[PET-OMAD-S (machine-learned potential)] intermetallic CaLaAuCu (space group F-43m) (remark: without LO-TO splitting): highest phonon wavenumber at q = 0 (without LO–TO splitting) = 170 1/cm
[PET-OMAD-S (machine-learned potential)] AlIn5N3P3 (space group P3m1) (remark: without LO-TO splitting): highest phonon wavenumber at q = 0 (without LO–TO splitting) = 671 1/cm
[PET-OMat-S (machine-learned potential)] V2InO6 (space group C2/m) (remark: without LO-TO splitting): highest phonon wavenumber at q = 0 (without LO–TO splitting) = 757 1/cm
[MACE-MPA-0 (machine-learned potential)] Co12PdRu3 (space group P-6m2) (remark: without LO-TO splitting): highest phonon wavenumber at q = 0 (without LO–TO splitting) = 270 1/cm
[PET-OMAD-S (machine-learned potential)] Al6O (aluminum oxide) (space group R-3m) (remark: without LO-TO splitting): highest phonon wavenumber at q = 0 (without LO–TO splitting) = 644 1/cm
[MACE-MPA-0 (machine-learned potential)] NaSnCl3 (sodium tin chloride) (space group Cm) (remark: without LO-TO splitting): highest phonon wavenumber at q = 0 (without LO–TO splitting) = 195 1/cm
[PBEsol] intermetallic FeMgIn3 (space group Pm-3m) (remark: not the ground state; doubtful; without LO-TO splitting): highest phonon wavenumber at q = 0 (without LO–TO splitting) = 303 1/cm
[MACE-MPA-0 (machine-learned potential)] Sb2B3N5 (space group I-4m2) (remark: without LO-TO splitting): highest phonon wavenumber at q = 0 (without LO–TO splitting) = 981 1/cm
[SevenNet-l3i5 (machine-learned potential)] Al2CoTeO8 (space group Cmmm) (remark: without LO-TO splitting): highest phonon wavenumber at q = 0 (without LO–TO splitting) = 751 1/cm
[r²SCAN] intermetallic FeCo2Ga3 (space group P4/mmm) (remark: doubtful: it relaxed to a cell whose proportions differ from the given one's by over 8%; without LO-TO splitting): highest phonon wavenumber at q = 0 (without LO–TO splitting) = 258 1/cm
[PBEsol] trigonal Te (space group P3221) (remark: without LO-TO splitting): highest phonon wavenumber at q = 0 (without LO–TO splitting) = 126 1/cm [measured: highest zone-centre phonon 142 cm⁻¹ (crystalline tellurium, Raman scattering)]
[MACE-MPA-0 (machine-learned potential)] Ni4Ag3In3 (space group P2/m) (remark: without LO-TO splitting): highest phonon wavenumber at q = 0 (without LO–TO splitting) = 196 1/cm
[MACE-MPA-0 (machine-learned potential)] Sc6C3N2 (space group R-3m) (remark: without LO-TO splitting): highest phonon wavenumber at q = 0 (without LO–TO splitting) = 566 1/cm
[r²SCAN] LiHfRhGe (lithium hafnium rhodium germanide) (space group F-43m) (remark: without LO-TO splitting): highest phonon wavenumber at q = 0 (without LO–TO splitting) = 409 1/cm
[HISS] intermetallic Pt2CoAl4 (space group P4/mmm) (remark: without LO-TO splitting): highest phonon wavenumber at q = 0 (without LO–TO splitting) = 365 1/cm
[PET-OMat-S (machine-learned potential)] Cr4VN3 (chromium vanadium nitride) (space group P63/mmc) (remark: without LO-TO splitting): highest phonon wavenumber at q = 0 (without LO–TO splitting) = 560 1/cm
[PBEsol] InAsO4 (space group P21/c) (remark: without LO-TO splitting): highest phonon wavenumber at q = 0 (without LO–TO splitting) = 750 1/cm
[SevenNet-0 (machine-learned potential)] TlMgO6Br (space group P312) (remark: without LO-TO splitting): highest phonon wavenumber at q = 0 (without LO–TO splitting) = 581 1/cm
[PET-OMat-S (machine-learned potential)] intermetallic Zr7Mn2 (space group C2/m) (remark: without LO-TO splitting): highest phonon wavenumber at q = 0 (without LO–TO splitting) = 210 1/cm
[SevenNet-l3i5 (machine-learned potential)] Ru2Ni2Ti2ZrHf (space group P-4m2) (remark: without LO-TO splitting): highest phonon wavenumber at q = 0 (without LO–TO splitting) = 219 1/cm
[PBEsol] intermetallic Ag7Cu (space group Cmmm) (remark: without LO-TO splitting): highest phonon wavenumber at q = 0 (without LO–TO splitting) = 184 1/cm
[PBEsol] C4H12I4N2 (space group P-1) (remark: without LO-TO splitting): highest phonon wavenumber at q = 0 (without LO–TO splitting) = 3042 1/cm
[PET-OMAD-S (machine-learned potential)] intermetallic Pt2CuZn (space group Cmmm) (remark: without LO-TO splitting): highest phonon wavenumber at q = 0 (without LO–TO splitting) = 226 1/cm
[EAM (force field)] intermetallic CoPt3Ni4 (space group C2/m) (remark: without LO-TO splitting): highest phonon wavenumber at q = 0 (without LO–TO splitting) = 282 1/cm